[DFT-r2SCAN] C1 Ga1 W2 (No. 160): V/N = 13.1 Å³ per atom
[PET-OMAD-S (machine-learned potential)] Ba2 O6 Rh1 Ta1 (No. 225): V/N = 13.0 Å³ per atom
[DFT-r2SCAN] Al1 As7 Ga7 Sb1 (No. 160): V/N = 23.5 Å³ per atom
[DFT-r2SCAN] Mg2 Pb1 Se4 Zn1 (No. 121): V/N = 28.1 Å³ per atom
[SevenNet-0 (machine-learned potential)] A15 Nb3Si (No. 223): V/N = 16.9 Å³ per atom [expt.: Nb3Si (Pm-3m): volume = 18.79 Å³/atom (diffraction)]
[HSEsol] Al3 As2 Sb1 (No. 119), at 2 GPa: V/N = 23.8 Å³ per atom
[CHGNet 0.3.0 (machine-learned potential)] Mo1 O8 V2 (No. 35), -2% uniaxial strain along [001]: V/N = 13.4 Å³ per atom [expt.: unstrained Mo1 O8 V2 (Cmm2): volume = 13.18 Å³/atom (diffraction)]
[DFT (LDA)] NiAs-type ScTe (No. 194), +2% uniaxial strain along [1-100]: V/N = 24.2 Å³ per atom
[DFT (LDA)] Pd1 Sn1 Zr1 (No. 216): V/N = 20.4 Å³ per atom [expt.: volume = 21.05 Å³/atom (diffraction)]
[DFT (LDA)] Cd1 F6 He2 Ti1 (No. 225): V/N = 12.9 Å³ per atom
[DFT-HSE06] Al1 Pd1 Rh2 (No. 123): V/N = 13.8 Å³ per atom
[HISS+SOC] Au2 Ge1 Sb1 (No. 160): V/N = 21.5 Å³ per atom
[DFT-r2SCAN] Fe2 Ti1 Zr1 (No. 123): V/N = 14.2 Å³ per atom
[DFT-HSE06] Nb1 O6 Sn1 Ta1 (No. 8), -0.5% biaxial strain in the (001) plane: V/N = 15.0 Å³ per atom
[DFT (LDA)] Mg2IrCu3 (R-3m): V/N = 13.9 Å³ per atom
[SCAN] Au1 Pd1 Ti1 (No. 107), -0.5% biaxial strain in the (110) plane: V/N = 15.6 Å³ per atom
[DFT-r2SCAN] Cr1 V4 (No. 87): V/N = 12.8 Å³ per atom
[optB88-vdW] Ca1 F6 Na1 Rb2 (No. 225), at 6 GPa: V/N = 15.6 Å³ per atom
[DFT (LDA)] SrBi2S4 (R-3m): V/N = 25.1 Å³ per atom
[r²SCAN+D3(BJ)] Br2 Se1 Sr2 (No. 12): V/N = 34.1 Å³ per atom
[WC] Al1 Cu2 Ga1 S4 (No. 82): V/N = 18.5 Å³ per atom
[MEAM (force field)] Fe1 Ni1 (No. 65): V/N = 11.5 Å³ per atom [expt.: Fe1 Ni1 (P4/mmm): volume = 11.49 Å³/atom (diffraction)]
[DFT-PBEsol] Mn2 Sb2 Sr1 (No. 164) (remark: not the ground state): V/N = 24.8 Å³ per atom
[DFT-HSE06] WZ GaAs: V/N = 22.9 Å³ per atom [expt.: GaAs (F-43m): volume = 22.59 Å³/atom (diffraction)]